Formula & Space group & Case & observed & Theory & Volume per atom [Å3/atom] \\
\hline
LaTaO4 & Pmn21 & - & LaTaO4 (Cmc21): volume 13.63 Å³/atom (diffraction) & GGA-PBEsol & 24.0 \\
orthorhombic PtRu2GaAl2 & #65 & under 2.5 GPa & - & PET-OMat-S (machine-learned potential) & 13.8 \\
orthorhombic W2O3S3 & #35 & - & - & PBE+D3(BJ) & 22.4 \\
lonsdaleite elemental silicon & - & under uniaxial strain of -1.2% in the [1-100] direction & unstrained Si (Fd-3m): volume 20.02 Å³/atom (diffraction) & modified Tersoff (force field) & 19.9 \\